First-principles data

PBEsol gives BiInCs2F6 [Fm-3m] (remark: doubtful; without LO-TO splitting) a highest Γ-point phonon frequency of 408 cm⁻¹. PET-MAD-S 1.6 (machine-learned potential) predicts that GaIn4Sb3N2 [Imm2] has a lowest zone-centre optic mode frequency (negative when imaginary) of 38.30 cm⁻¹. HSE06@PBE predicts that an ultrathin sheet of BiSbSe2Te (in-plane strain: +0.75%, biaxial) has a valence band maximum below the vacuum level of 5.86 eV. PBEsol gives NbTiO4 [Cmmm] a density of electronic states g(E) within roughly 0.2 eV on either side of the Fermi level of 0.599 states/eV per atom. PBE+D3(BJ) predicts that MoReS2Se2 [P3m1] has a density of electronic states g(E) within roughly 0.2 eV on either side of the Fermi level of 0.478 states/eV per atom. PBEsol gives AlGaO3 [R-3] (fixed GaFeO3 cell) a mean NN distance of 1.939 angstrom and an average distance from the Al site to its 6 nearest neighbors of 1.968 angstrom. rev-vdW-DF2 predicts that ordered MoSe1.5Te0.5 [P3m1] (biaxial ε_∥ = -0.8%, (0001) plane) has a mean atomic volume of 21.4 Å³ per atom. PW91 predicts that ordered Zr0.5Hf0.5O2 [P-4m2] (P = 12 GPa) has a lowest zone-centre optic mode frequency (negative when imaginary) of 126.0 cm⁻¹. GFN1-xTB (tight binding) predicts that Ni3PdSi4 [Pm] (remark: doubtful: it relaxed to a cell whose proportions differ from the given one's by over 8%; without LO-TO splitting) has a highest Γ-point phonon frequency of 320 cm⁻¹. PBE predicts that AlIn5Pd3 [P3m1] has a computed bandgap of 0.00 eV. PBEsol predicts that CoFe4 [Fmmm] has a magnetic moment of 2.19 μB per atom. PBEsol predicts that an ultrathin sheet of Al6Se5S (in-plane strain: +0.5%, biaxial) has a mean NN distance of 2.411 angstrom, a thickness between the outermost atoms of 4.961 angstrom, a minimum distance from S to its nearest neighbors of 2.332 angstrom and a distance from S to its farthest first-shell neighbor of 2.332 angstrom. PBE predicts that Na2TaNbO6 [R-3] (remark: doubtful) has a hole effective mass m_h* harmonically averaged over directions of 3.591 m_e. PBE gives ordered NiGe0.5Si0.5 [Pmm2] (+2.4% axial strain in the [100] direction) a density of electronic states g(E) within roughly 0.2 eV on either side of the Fermi level of 0.320 states/eV per atom, a mean Fermi velocity ⟨v_F⟩ of 5.673 10⁵ m/s, an energy relative to the unstrained structure of 1.074 meV per atom and a longitudinal stress in uniaxial tension (+) or compression (−) of 1.157 GPa. r2SCAN gives CdAg2Au [Fm-3m] a mean atomic volume of 18.1 Å³ per atom. MACE-MPA-0 (machine-learned potential) gives AlLaMgO4 [I4mm] a mean atomic volume of 12.6 Å³ per atom. r2SCAN gives AgPtRu2 [P3m1] (biaxial ε_∥ = -1.5%, (0001) plane) a density of electronic states g(E) within roughly 0.4 eV on either side of the Fermi level of 0.647 states/eV per atom and an average in-plane stress (σ_xx + σ_yy)/2 (tensile > 0) of -8.250 GPa. PBEsol+SOC predicts that BeAu [R-3m] has a heat of formation of 0.02 eV atom⁻¹. PBE gives Zr2LaKO6 [Pmm2] a mean atomic volume of 14.5 Å³ per atom. PET-OMat-S (machine-learned potential) predicts that Ti2AlTlS6 [Pmm2] (remark: doubtful: it relaxed to a cell whose proportions differ from the given one's by over 8%) has a lowest zone-centre optic mode frequency (negative when imaginary) of 24.98 cm⁻¹. revPBE predicts that InSc2YN4 [P4mm] (P = 7.5 GPa) has an electron effective mass of 0.27 m_e. PET-MAD-S 1.6 (machine-learned potential) predicts that Hf2Mo2CN3 [P-6m2] (+1.5% uniaxial strain along [11-20]) has a mean atomic volume of 11.2 Å³ per atom. RPBE predicts that monoclinic KO3Cl (remark: without LO-TO splitting) has a highest Γ-point phonon frequency of 929 cm⁻¹. In the lab, it shows a highest zone-centre phonon of 982 cm⁻¹ (Raman). PBEsol gives PbSi5Ge6 [C2] a lowest zone-centre optic mode frequency (negative when imaginary) of 55.93 cm⁻¹. vdW-DF-C09 predicts that 1T-SnSe2 [P-3m1] (remark: without LO-TO splitting) has a highest Γ-point phonon frequency of 234 cm⁻¹. PBEsol predicts that La-123 (LaBCO) (+3% axial strain in the [001] direction) (remark: doubtful) has a density of electronic states g(E) within roughly 0.4 eV on either side of the Fermi level of 0.331 states/eV per atom and a longitudinal stress in uniaxial tension (+) or compression (−) of 3.892 GPa. r2SCAN gives ordered Hf0.75Ti0.25N [Pm-3m] (uniaxial ε_[111] = +1.5%, ε_⊥ = 0) a computed bandgap of 0.00 eV. MACE-MPA-0 (machine-learned potential) gives body-centered cubic elemental sodium a Hill shear modulus of 2.60 GPa, a VRH-averaged elastic modulus E of 6.97 GPa, a C11 of 8.15 GPa, a C12 of 6.91 GPa, a C44 of 6.02 GPa and a Poisson's ratio ν_H in the Hill approximation of 0.341. When it is measured, the shear modulus is 2.1 GPa (Voigt-Reuss-Hill average of measured elastic constants), the Young's modulus is 6.8 GPa (bcc, 298 K), the C11 is 7.69 GPa (bcc, single crystal, 299 K), the C12 is 6.1 GPa (bcc, single crystal, 298 K), the C44 is 4.2 GPa (bcc) and the Poisson's ratio is 0.34 (bcc, 298 K, annealed). HSE06 gives GeBi3SbTe7 [P3m1] (at 1 GPa) (remark: doubtful: the step to a band edge, which was taken from another method's bands, may not hold here) a computed bandgap of 0.53 eV. r2SCAN+D3(BJ) predicts that Bi2OSe2 [P4/nmm] has a unit-cell parameter a of 4.039 angstrom, a length of lattice vector c of 14.63 angstrom, a mass per unit volume of 8.241 g/cm^3 and a mean NN distance of 2.580 angstrom. MACE-MPA-0 (machine-learned potential) gives Cd5MgS5Se [P3m1] (at 0.5 GPa) a mean atomic volume of 26.2 Å³ per atom. PET-OMat-S (machine-learned potential) gives NiTi2ZrSi4 [Pm] (+3% [100]/[010] shear strain) an energy relative to the unstrained structure of 2.432 meV per atom and a shearing stress of 1.751 GPa.